Computed values

compound & space group & measured & method & result \\
\hline
orthorhombic C5H7Cl2N5 & Pnma & - & HSE06+D3 & theoretical minimum direct band gap 3.984 eV \\
double perovskite Ba2MgMoO6 & - & a = 8.084 Å & DFT-HSE06 & density 6.198 g/cm³; mean distance to the closest neighbouring atom 2.124 angstrom; lattice constant a 8.073 angstrom; mean distance between the magnesium site and the 6 closest atoms 2.121 angstrom \\
triclinic HgGe2O5 & P-1 & - & SCAN & theoretical minimum direct band gap 1.720 eV \\
tetragonal Ca2Mo2NO5 & P4/mmm & - & MACE-MPA-0 (machine-learned potential) & average volume per atom 12.9 A^3/atom \\